First-principles data

Calculations on Ag<sub>2</sub>ZrSn (P4/mmm) with r2SCAN yield an E<sub>f</sub> of -0.20 eV atom⁻¹. With r2SCAN, we obtain for Hf<sub>3</sub>Zr<sub>2</sub> (Cmcm) an E<sub>f</sub> of 0.01 eV atom⁻¹. With r2SCAN, we obtain for VCo2Pt6 (C2/m) an E<sub>f</sub> of -0.27 eV atom⁻¹. Calculations on C<sub>6</sub>H<sub>15</sub>ClN<sub>2</sub>O (P2<sub>1</sub>) with r2SCAN+rVV10 yield an E<sub>f</sub> of -0.36 eV atom⁻¹. Calculations on NaAgCu<sub>2</sub>F<sub>8</sub> (I-4) with r2SCAN yield an E<sub>f</sub> of -1.77 eV atom⁻¹. With r2SCAN, we obtain for RbCuCoSe<sub>3</sub> (P2<sub>1</sub>/m) an E<sub>f</sub> of -0.56 eV atom⁻¹. With r2SCAN, we obtain for MgZn2-type YbMg<sub>2</sub> an E<sub>f</sub> of -0.13 eV atom⁻¹. Experimentally, it has a formation enthalpy of -41 kJ/mol (by high-temperature drop calorimetry). Calculations on Sr<sub>5</sub>Al<sub>2</sub>Sn<sub>7</sub> (C2/m) with r2SCAN yield an E<sub>f</sub> of -0.56 eV atom⁻¹. Calculations on Na<sub>2</sub>CaMnAl<sub>2</sub>(PO<sub>4</sub>)<sub>2</sub>(OH)<sub>2</sub>F<sub>4</sub> (P-1) with r2SCAN+U yield an E<sub>f</sub> of -2.87 eV atom⁻¹. Calculations on Mg<sub>5</sub>Pd<sub>3</sub> (I4/mcm) with r2SCAN yield an E<sub>f</sub> of -0.53 eV atom⁻¹. Calculations on Ba<sub>2</sub>Zr<sub>6</sub>BBr<sub>17</sub> (I4/m) with r2SCAN+rVV10 yield an E<sub>f</sub> of -1.82 eV atom⁻¹. With r2SCAN, we obtain for Li<sub>2</sub>YPuO<sub>6</sub> (R-3) an E<sub>f</sub> of -2.74 eV atom⁻¹. With r2SCAN, we obtain for CeClF<sub>3</sub> (C2/m) an E<sub>f</sub> of -3.50 eV atom⁻¹. With r2SCAN, we obtain for YScHg (P21/m) an E<sub>f</sub> of -0.44 eV atom⁻¹. With r2SCAN, we obtain for Cu<sub>4</sub>ZnSi (Cmcm) an E<sub>f</sub> of 0.01 eV atom⁻¹. With r2SCAN, we obtain for BaCaMg2 (P4/mmm) an E<sub>f</sub> of -0.06 eV atom⁻¹. Calculations on orange HgI<sub>2</sub> (P4<sub>2</sub>/nmc) with r2SCAN+rVV10 yield an E<sub>f</sub> of -0.33 eV atom⁻¹. Experiment gives HgI2 (α, tetragonal, P42/nmc) a formation enthalpy of -105 kJ/mol. Calculations on Rb<sub>2</sub>TlYF<sub>6</sub> (P2<sub>1</sub>/c) with r2SCAN yield an E<sub>f</sub> of -3.34 eV atom⁻¹. With r2SCAN, we obtain for UHfN2 (R-3m) an E<sub>f</sub> of -1.79 eV atom⁻¹. Calculations on YScPt<sub>4</sub>Si<sub>2</sub> (Amm2) with r2SCAN yield an E<sub>f</sub> of -1.21 eV atom⁻¹. Calculations on L21 Ni<sub>2</sub>TaAl with r2SCAN yield an E<sub>f</sub> of -0.47 eV atom⁻¹. With r2SCAN+rVV10, we obtain for C<sub>14</sub>H<sub>13</sub>CuN<sub>3</sub>OS (P-1) an E<sub>f</sub> of -0.07 eV atom⁻¹. Calculations on VMo<sub>4</sub>Rh<sub>5</sub> (Pmmm) with r2SCAN yield an E<sub>f</sub> of -0.22 eV atom⁻¹. Calculations on IrPSe (P213) with r2SCAN yield an E<sub>f</sub> of -0.74 eV atom⁻¹.